Simulation summary

Ir2NiCuAl6 (Amm2), at 2.5 GPa; DFT-r2SCAN; volume 13.3 Å³ per atom
Ca2MgRh2 (Immm, orthorhombic); DFT-r2SCAN; volume 21.3 Å³ per atom
HfCoCu4 (F-43m, cubic); DFT-HSE06 (remark: doubtful); volume 13.6 Å³ per atom
W4Ru2CoCu (Amm2, orthorhombic), +2% [001] uniaxial strain; DFT-PBEsol; volume 14.0 Å³ per atom
AgAl2S4 (P-42m, tetragonal), biaxially strained by +1.5% in the (001) plane; N12; volume 21.7 Å³ per atom
In2F3 (C2/m, monoclinic), biaxially strained by +1.5% in the (001) plane; DFT-PBEsol; volume 18.3 Å³ per atom
Fe5Ga (Cmmm); DFT-PBEsol; volume 11.3 Å³ per atom
CuAlSSe (Cc, monoclinic), P1 ordering, 67% unlike pairs; SevenNet-l3i5+D3(BJ) (machine-learned potential); volume 19.6 Å³ per atom
Pt2PdFe9 (P4/mmm, tetragonal), -0.5% [001] uniaxial strain; DFT-PBEsol; volume 12.4 Å³ per atom
C6H10Cl4N4Pt (P-1, triclinic), under 6 GPa pressure; r²SCAN+D3(BJ)-ATM; volume 10.0 Å³ per atom [experimental value: C6H10Cl4N4Pt (P-1) at ambient pressure: volume = 12.15 Å³/atom (293 K, diffraction)]
W4Ge3Si5 (Cm, monoclinic); AM05; volume 14.0 Å³ per atom
La2AsN (P4/mmm, tetragonal); SevenNet-0 (machine-learned potential); volume 24.5 Å³ per atom
Cd3Ge5Se2Te6 (Cm, monoclinic); DFT-PBEsol; volume 25.3 Å³ per atom
Zn3Ga2Se6 (R3), +2% biaxial strain in the (10-10) plane; DFT-PBEsol; volume 24.0 Å³ per atom
BaNiTe2O8 (R-3), spins parallel; DFT-PBEsol; volume 14.1 Å³ per atom
BaCaSnAs2 (Cmc21, orthorhombic); DFT-HSE06; volume 30.4 Å³ per atom
C10H10Br6IN2P (C2/m); r²SCAN+D4; volume 16.2 Å³ per atom
Nb4Au (Fmmm, orthorhombic), +1.2% [001] uniaxial strain; PET-OMAD-S (machine-learned potential); volume 17.4 Å³ per atom
wolframite-type indium orthotantalate, biaxially strained by +1% in the (001) plane; DFT-HSE06; volume 12.2 Å³ per atom [experimental value: unstrained InTaO4 (P2/c): volume = 11.98 Å³/atom (diffraction)]
beta-TaNO (P21/c, monoclinic), under 5 GPa pressure; DFT-r2SCAN; volume 10.5 Å³ per atom [experimental value: TaNO (P21/c) at ambient pressure: volume = 10.66 Å³/atom (diffraction)]
C2H3P (Cmc21, orthorhombic), under 3 GPa pressure; rVV10; volume 10.6 Å³ per atom
MgV3N (Pm-3m); MS0; volume 12.9 Å³ per atom
In5PSb4 (Cmmm), at 3 GPa; DFT-r2SCAN; volume 25.8 Å³ per atom
magnesium aluminum oxide (R3m, rhombohedral), -3.6% [11-20] uniaxial strain; HSEsol; volume 9.1 Å³ per atom [experimental value: unstrained MgAl2O4 (Fd-3m): volume = 9.87 Å³/atom (diffraction)]
CaZnSe2 (I-42d, tetragonal); DFT-r2SCAN; volume 25.8 Å³ per atom
Sc4Ir3 (R-3m), +1% uniaxial strain along [11-20]; PET-OMat-S (machine-learned potential); volume 18.9 Å³ per atom
Mo3VS8 (Pmm2, orthorhombic); vdW-DF2; volume 19.8 Å³ per atom
KLuO2 (P63/mmc), at 10 GPa; DFT-PBEsol; volume 13.8 Å³ per atom
gold trichloride (P21/c, monoclinic), biaxially strained by +1.5% in the (001) plane; rev-vdW-DF2; volume 26.2 Å³ per atom [experimental value: unstrained AuCl3 (P21/c): volume = 26.81 Å³/atom (diffraction)]
NbW3Mo (Fmm2, orthorhombic), under 6 GPa pressure; DFT-PBEsol; volume 15.6 Å³ per atom
ZrSe3 (Cmcm); DFT (LDA); volume 23.0 Å³ per atom [experimental value: ZrSe3 (P21/m): volume = 23.89 Å³/atom (diffraction)]
LaPd4Al3 (C2/m, monoclinic); DFT-PBEsol (remark: doubtful: it relaxed to a cell whose proportions differ from the given one's by over 8%); volume 17.3 Å³ per atom